DFT results

* ScSb (P6$_3$/mmc), at p = 0.5 GPa: LDA density of electronic states g(E) within roughly 0.2 eV on either side of the Fermi level 0.251 states/eV per atom, average Fermi velocity 5.138 10⁵ m/s
* NiRh$_2$Ti (P4/mmm): HSE density of electronic states g(E) within roughly 0.2 eV on either side of the Fermi level 0.574 states/eV per atom, average Fermi velocity 4.671 10⁵ m/s
* AlCu$_2$Sr (P6$_3$/mmc): HSE density of electronic states g(E) within roughly 0.2 eV on either side of the Fermi level 0.369 states/eV per atom
* Ga$_3$CuNi$_2$ (P$\bar{3}$m1): GGA-PBEsol density of electronic states g(E) within roughly 0.2 eV on either side of the Fermi level 0.300 states/eV per atom, VRH shear modulus G 41.83 GPa, Hill Young's modulus E$_H$ 115.3 GPa, C11 246.8 GPa, C12 124.6 GPa, C13 105.3 GPa
* Fe$_3$Si (Fm$\bar{3}$m): GGA-PBEsol density of electronic states g(E) within roughly 0.2 eV on either side of the Fermi level 0.904 states/eV per atom, average Fermi velocity 2.086 10⁵ m/s, near-E$_F$ spin polarization 13.19 %, maximum atom-resolved spin moment 2.484 μB [expt.: ordered moment = 2.4 μB (for Fe)]
* MoC (Cmcm), at p = 4 GPa: r2SCAN-L density of electronic states g(E) within roughly 0.2 eV on either side of the Fermi level 0.504 states/eV per atom, average Fermi velocity 5.688 10⁵ m/s
* InCu$_5$ (P$\bar{6}$2m): HSE density of electronic states g(E) within roughly 0.2 eV on either side of the Fermi level 0.240 states/eV per atom
* Zn$_2$Pt$_2$IrNiTa$_2$ (C222), +1.6% isotropic strain within the (001) plane: SOGGA density of electronic states g(E) within roughly 0.2 eV on either side of the Fermi level 0.608 states/eV per atom, strain-induced change in total energy 10.04 meV atom⁻¹, mean in-plane stress (negative in compression) 7.034 GPa